Computed values

crystal & symmetry & functional & volume by the RPA [Å³ per atom] & experimental value \\
\hline
rhombohedral Y2Zn17 & No. 166 & the RPA on the volume (on r2SCAN's orbitals) & 15.81 & volume 16.07 Å³/atom (diffraction) \\
orthorhombic Ru6Sc5W & No. 65 & the RPA on the volume (on r2SCAN's orbitals) & 16.00 & - \\
orthorhombic Sn2Th & No. 63 & the RPA on the volume (on r2SCAN's orbitals) & 27.61 & volume 27.79 Å³/atom (diffraction) \\
B20 CoSi & - & the RPA on the volume (on r2SCAN's orbitals) & 10.98 & - \\